{"compound": "post-titanite CaGe2O5", "system": "phosphorus substituting for oxygen (P(O)) (site 4 of 4), 1 in 20", "method": "DFT-HSE06", "a [angstrom]": 7.476, "b [angstrom]": 8.416, "lattice constant c [angstrom]": 5.804, "mean dopant-site bond length (CN = 2) [angstrom]": 2.224, "per-atom volume change ΔV/V0 [%]": 5.105}
{"compound": "A15 Nb3Ir", "system": "gallium substituting for iridium (Ga(Ir)), 6.25% Ga", "method": "DFT-r2SCAN", "a [angstrom]": 5.148, "mean dopant-site bond length (CN = 12) [angstrom]": 2.876, "per-atom volume change ΔV/V0 [%]": -0.051}
{"compound": "Ba2LaTaO6", "space_group": "R-3", "system": "K substituting for La, 1 in 4", "method": "DFT-r2SCAN", "a [angstrom]": 6.187, "lattice constant c [angstrom]": 14.80, "mean dopant-site bond length (CN = 6) [angstrom]": 2.511, "per-atom volume change ΔV/V0 [%]": 0.990}
{"compound": "MgLa2HfO6", "space_group": "#148", "method": "DFT-HSE06", "a [angstrom]": 5.728, "lattice constant c [angstrom]": 13.78, "mass density [g/cm³]": 7.338, "mean nearest-neighbor separation [angstrom]": 2.128, "shortest interatomic contact [angstrom]": 2.068}
{"compound": "LaMnRhGe2", "space_group": "I-4m2", "system": "Co substituting for Rh, 1 in 6", "method": "DFT-PBEsol", "remark": "doubtful", "a [angstrom]": 4.084, "lattice constant c [angstrom]": 10.68, "mean dopant-site bond length (CN = 4) [angstrom]": 2.361, "per-atom volume change ΔV/V0 [%]": -0.825}
{"compound": "Pd7InSb2", "space_group": "#139", "method": "DFT-r2SCAN", "a [angstrom]": 4.039, "lattice constant c [angstrom]": 21.96}
{"compound": "SrYPt2P2", "space_group": "#164", "method": "DFT-r2SCAN", "a [angstrom]": 4.116, "lattice constant c [angstrom]": 8.376}
{"compound": "PbSnSe2", "space_group": "#2", "system": "phosphorus substituting for selenium (P(Se)) (next to 2 Pb and 4 Sn), 1 in 12", "method": "DFT-PBEsol", "a [angstrom]": 4.236, "b [angstrom]": 7.283, "lattice constant c [angstrom]": 11.21, "mean dopant-site bond length (CN = 6) [angstrom]": 2.855, "per-atom volume change ΔV/V0 [%]": -1.563}
{"compound": "AuCu4Sn", "space_group": "F-43m", "method": "DFT-r2SCAN", "a [angstrom]": 6.974}
{"compound": "ordered HfS0.5Te1.5", "space_group": "#6", "system": "phosphorus substituting for tellurium (P(Te)) (site 2 of 3), 1 in 12", "method": "r2SCAN+D3(BJ)", "a [angstrom]": 6.666, "b [angstrom]": 3.837, "lattice constant c [angstrom]": 6.669, "mean dopant-site bond length (CN = 3) [angstrom]": 2.527, "per-atom volume change ΔV/V0 [%]": -2.515}
{"compound": "Ba5Al5Sn", "space_group": "#187", "system": "cadmium substituting for tin (Cd(Sn)), 1 in 4", "method": "DFT-r2SCAN", "a [angstrom]": 6.069, "lattice constant c [angstrom]": 11.28, "mean dopant-site bond length (CN = 5) [angstrom]": 3.609, "per-atom volume change ΔV/V0 [%]": 0.452}
{"compound": "chalcopyrite copper thiogallate", "system": "tellurium substituting for copper (Te(Cu)), 1 in 8", "method": "DFT-r2SCAN", "a [angstrom]": 5.377, "lattice constant c [angstrom]": 10.75, "mean dopant-site bond length (CN = 4) [angstrom]": 2.683, "per-atom volume change ΔV/V0 [%]": 4.442}
{"compound": "TiNbAl6", "space_group": "C2/m", "method": "DFT-r2SCAN", "a [angstrom]": 9.397, "b [angstrom]": 3.822, "lattice constant c [angstrom]": 7.649, "mass density [g/cm³]": 4.008, "mean nearest-neighbor separation [angstrom]": 2.699, "∠(a, c) of the conventional cell [°]": 114.1}
{"compound": "Mg3La3Ir2Au", "space_group": "P-62m", "method": "DFT-r2SCAN", "a [angstrom]": 7.630, "lattice constant c [angstrom]": 4.141, "mass density [g/cm³]": 8.520, "mean nearest-neighbor separation [angstrom]": 2.915, "shortest interatomic contact [angstrom]": 2.777}
{"compound": "β-HgS", "space_group": "F-43m", "system": "Re substituting for Hg, 1 in 16", "method": "DFT-r2SCAN", "a [angstrom]": 5.927, "mean dopant-site bond length (CN = 4) [angstrom]": 2.254, "per-atom volume change ΔV/V0 [%]": -0.583}
{"compound": "BeHgS2", "space_group": "#115", "system": "aluminum substituting for beryllium (Al(Be)), 1 in 8", "method": "DFT-r2SCAN", "a [angstrom]": 3.708, "lattice constant c [angstrom]": 5.814, "mean dopant-site bond length (CN = 4) [angstrom]": 2.282, "per-atom volume change ΔV/V0 [%]": 2.549}
{"compound": "TiNbCo6", "space_group": "Fm-3m", "system": "V substituting for Ti, 1 in 4", "method": "DFT-r2SCAN", "a [angstrom]": 7.130, "mean dopant-site bond length (CN = 12) [angstrom]": 2.486, "per-atom volume change ΔV/V0 [%]": -0.617}
{"compound": "Rh2NiAl", "space_group": "#123", "system": "silicon substituting for aluminum (Si(Al)), 1 in 8", "method": "DFT-PBEsol", "a [angstrom]": 4.073, "lattice constant c [angstrom]": 3.017, "mean dopant-site bond length (CN = 8) [angstrom]": 2.482, "per-atom volume change ΔV/V0 [%]": -0.356}
{"compound": "CaPdGa2Ge", "space_group": "I4mm", "method": "DFT-r2SCAN", "a [angstrom]": 4.110, "lattice constant c [angstrom]": 11.31, "mass density [g/cm³]": 6.234, "mean nearest-neighbor separation [angstrom]": 2.630, "shortest interatomic contact [angstrom]": 2.499}
{"compound": "YZn2Ga", "system": "thin film exposing the (10-10) face, about 7 Å thick (on the ordered crystal's own axes)", "method": "DFT-PBEsol", "a [angstrom]": 4.287, "b [angstrom]": 9.056, "mean nearest-neighbor separation [angstrom]": 2.677, "distance between the outermost atomic planes [angstrom]": 6.159}
{"compound": "CsGdCdSe3", "space_group": "Cmcm", "system": "Bi substituting for Cd, 1 in 6", "method": "DFT-PBEsol", "a [angstrom]": 4.334, "b [angstrom]": 15.90, "lattice constant c [angstrom]": 11.04, "mean dopant-site bond length (CN = 4) [angstrom]": 2.797, "per-atom volume change ΔV/V0 [%]": 2.299}
{"compound": "NaHCN2", "space_group": "#57", "system": "gallium substituting for carbon (Ga(C)), 1 in 8", "method": "DFT-HSE06", "a [angstrom]": 3.609, "b [angstrom]": 10.74, "lattice constant c [angstrom]": 6.467, "mean dopant-site bond length (CN = 2) [angstrom]": 1.744, "per-atom volume change ΔV/V0 [%]": 4.167}
{"compound": "iron diantimonide", "space_group": "#58", "method": "DFT-PBEsol", "a [angstrom]": 5.774, "b [angstrom]": 6.429, "lattice constant c [angstrom]": 3.119, "mass density [g/cm³]": 8.589, "mean nearest-neighbor separation [angstrom]": 2.525, "shortest interatomic contact [angstrom]": 2.525, "measured": "a = 5.833, b = 6.538, c = 3.197 Å (diffraction, on the paper's own axes), density = 8.27 g/cm³ (marcasite, from X-ray cell)"}
{"compound": "vacancy-ordered double perovskite cesium hexabromotellurate(IV)", "space_group": "#225", "method": "DFT-r2SCAN", "a [angstrom]": 11.07, "measured": "a = 10.873 Å (diffraction)"}